Simulation summary

rhombohedral BaSr2In3Sn3H3 [R3, #146]; PET-OMat-S (machine-learned potential); cell volume per atom 25.8 A^3/atom
tetragonal indium gallium phosphide (In2GaP3) [I-4m2, #119], at 8 GPa; DFT (r2SCAN); cell volume per atom 21.8 A^3/atom
tetragonal LaLuCu2O2Te2 [P4mm, #99]; r2SCAN+D3(BJ)-ATM; formation energy from the elements -2.01 eV per atom
tetragonal intermetallic NiPtCu8 [P4/m, #83]; DFT (r2SCAN); cell volume per atom 11.8 A^3/atom
InVSe2 [P-6m2], +0.75% shear strain between [0001] and [1-100]; hybrid DFT (HSE06); lowest optical-branch frequency at the BZ center (negative for an imaginary mode) 23.57 cm^-1
chalcopyrite ZnGeAs2; hybrid DFT (HSE06); volumetric mass density 5.247 g/cc; nearest-neighbor distance averaged over all atoms 2.448 angstrom; unit cell dimension a 5.700 angstrom; cell length c 11.21 angstrom; mean Zn–neighbor distance (4 nearest neighbors) 2.468 angstrom; vs experimental value: density 5.32 g/cm³ (chalcopyrite), a = 5.672, c = 11.153 Å (chalcopyrite, 298 K)
rock-salt BaO [Fm-3m, #225], at 0.5 GPa; DFT (PBEsol) (remark: without LO-TO splitting); highest phonon wavenumber at q = 0 (without LO–TO splitting) 83 cm^-1; vs experimental value: BaO (Fm-3m) at ambient pressure: highest zone-centre phonon 146 cm⁻¹ (infrared TO mode)
ZnAl2O4 spinel [Fd-3m], -2% biaxial strain in the (110) plane; DFT (PBEsol) (remark: without LO-TO splitting); highest phonon wavenumber at q = 0 (without LO–TO splitting) 777 cm^-1; vs experimental value: unstrained ZnAl2O4 (Fd-3m): highest zone-centre phonon 758 cm⁻¹ (single crystal, Raman)